DFT results

r2SCAN+D4 gives In6AsP2Sb3(10-10) in No. 157 (t_film = 6.7 Å) (remark: doubtful: it includes the strain energy of another functional's geometry) a γ_surf of 0.53 J/m2.

WC predicts that the neutral boron vacancy in w-BN in No. 186 (in-plane strain: +1.5% biaxial, plane: (0001), cell size: 48 atoms, μ_B at the B-rich limit) (remark: doubtful: it includes the strain energy of another functional's geometry) has a formation energy of 7.93 eV.

DFT-PBEsol gives Cu an a-axis lattice constant of 3.568 Å, a ρ of 9.290 g/cc, a mean nearest-neighbor separation of 2.523 Å and a mean bond length at the Cu site for 12-fold coordination of 2.523 Å. In experiments on Cu (Fm-3m), a = 3.615 Å (face-centered cubic, 300 K) and the density is 8.92 g/cm³ (fcc, 298 K).

DFT-PBE predicts that InP(1 1 0) (t_film = 6.3 Å) has a valence band maximum below the vacuum level of 5.22 eV. When it is measured, the ionisation energy is 5.69 eV ((110) face, photothreshold).

rev-vdW-DF2 predicts that a sheet of Fe2AsI in No. 99 (4 monolayers) has a mean nearest-neighbor separation of 2.480 Å, a thickness between the outermost atoms of 22.06 Å and an average interlayer distance d of 6.141 Å.

MACE-MPA-0 (machine-learned potential) gives VCoSi in No. 216 a heat of formation of -0.46 eV/atom.

DFT-HSE06 predicts that In2Al2N3P(0 1 0) in No. 8 (t_film = 5.3 Å) has a calculated direct gap Eg,dir of 1.897 eV.

DFT-PBE predicts that MnCo3 in No. 123 has a magnetization M of 2.05 μB/atom. Experiment gives Co0.75Mn0.25 (alloy, Fm-3m) a saturation moment per atom of 0.5 μB (magnetisation).

DFT-PBEsol gives the neutral germanium vacancy (next to 1 Ge and 3 Si) in ordered Si0.5Ge0.5 in No. 160 (simulation box of 32 atoms) (remark: doubtful) a total magnetic moment per cell of 0.374 Bohr magnetons and a maximum atom-resolved spin moment of 0.024 Bohr magnetons.

DFT-r2SCAN predicts that a neutral H interstitial in Zr2NbMoN4 in Pmm2 (32-atom cell, from the pure elements) has a formation energy of 0.55 eV.

PBE+D3(BJ) gives V substituting for Mo (next to 6 S) in MoSSe in P-6m2 (1 in 8) a ΔE_sub of -0.07 eV.

DFT-PBE gives ordered Sn0.125Si0.375Ge0.5 in No. 6 an a-axis lattice constant of 7.046 Å, a lattice parameter b of 4.069 Å and a c lattice constant of 7.073 Å.

PET-MAD-S 1.6 (machine-learned potential) gives Mg3SbAsP4 in P-43m a highest Γ-point phonon frequency of the simulation cell of 334.6 cm^-1.

rev-vdW-DF2 gives PdSeS(0 1 0) in No. 29 (t_film = 5.9 Å) an electron affinity of 4.54 eV.

DFT-PBE predicts that a selenium substitutional on nitrogen (site 1 of 2) in β-Si3N4 in No. 176 (sublattice concentration 1/16) (remark: doubtful) has a total magnetic moment per cell of 0.944 Bohr magnetons.

DFT (LDA) predicts that the (010) surface of orthorhombic MgSiN2 in Pna21 (12.9 Å film) (remark: doubtful: it includes the strain energy of another functional's geometry) has a γ_surf of 2.33 J/m2.

DFT-PBEsol predicts that Ti2GaSeS2(1 0 0) in No. 5 (t_film = 14.1 Å) has a mean nearest-neighbor separation of 2.443 Å, a z_max − z_min of the slab's atomic positions of 13.50 Å and a minimum interatomic distance of 2.309 Å.

DFT-r2SCAN predicts that Na5Cl3Br2 in C2/m (remark: doubtful: it includes the strain energy of another functional's geometry) has a heat of formation of -2.01 eV/atom.

PET-OMAD-S (machine-learned potential) gives ordered Ga0.5Al0.5P(0 1 0) in No. 26 (t_film = 6.7 Å) a γ_surf of 0.90 J/m2.

DFT-PBEsol gives CoNi2Si6 in I4/mmm a density of states within about 0.2 eV of the Fermi energy of 0.156 states/eV per atom.

HSE06@PBE gives wurtzite MgTe(10-10) (t_film = 16.0 Å) an electron affinity of 3.15 eV.

DFT-PBEsol predicts that the (010) surface of CaZrS3 in Pnma (5.5 Å film) has a valence band maximum below the vacuum level of 6.09 eV.

DFT-PBE predicts that the (100) surface of Mn2AlB2 MAB phase in Cmmm (10.1 Å film) has a γ_surf of 3.12 J/m2.

DFT-PBE gives the (010) surface of 1T'-TaTe2 in C2/m (5.4 Å film) a work function of 4.95 eV.

HSE06@PBE gives a sheet of ZrSeS2 (remark: doubtful) a valence band maximum below the vacuum level of 6.19 eV.

DFT-r2SCAN gives MgCd4HgSe3S3 in No. 8 a heat of formation of -0.80 eV/atom.

WC predicts that Li8Se3S in Pm-3m has a B0 of 35 GPa.

HSE06@PBE predicts that sodalite-type MgO(0 0 1) (t_film = 9.4 Å) has a valence band maximum below the vacuum level of 5.58 eV. As measured, MgO (Fm-3m) has an ionisation energy of 9.1 eV (UPS).

PBE+D3(BJ) predicts that a sheet of ZnGa2S4 in No. 166 (2 monolayers) has a cleavage energy of 0.30 J/m2.

DFT-PBE predicts that rutile-type WO2(1 0 0) (t_film = 12.5 Å) has a calculated band gap of 0.00 eV.

DFT-PBEsol predicts that LiIr3(1 0 0) in No. 44 (t_film = 5.3 Å) has a mean nearest-neighbor separation of 2.519 Å, a z_max − z_min of the slab's atomic positions of 4.649 Å and a minimum interatomic distance of 2.436 Å.

DFT-PBEsol gives a neutral Al vacancy (4-fold site) in Al2NP in R3m (under -1.5% of biaxial strain in the (0001) plane (on the ordered crystal's own axes), 28-atom cell, from the pure elements) a formation energy of 1.00 eV.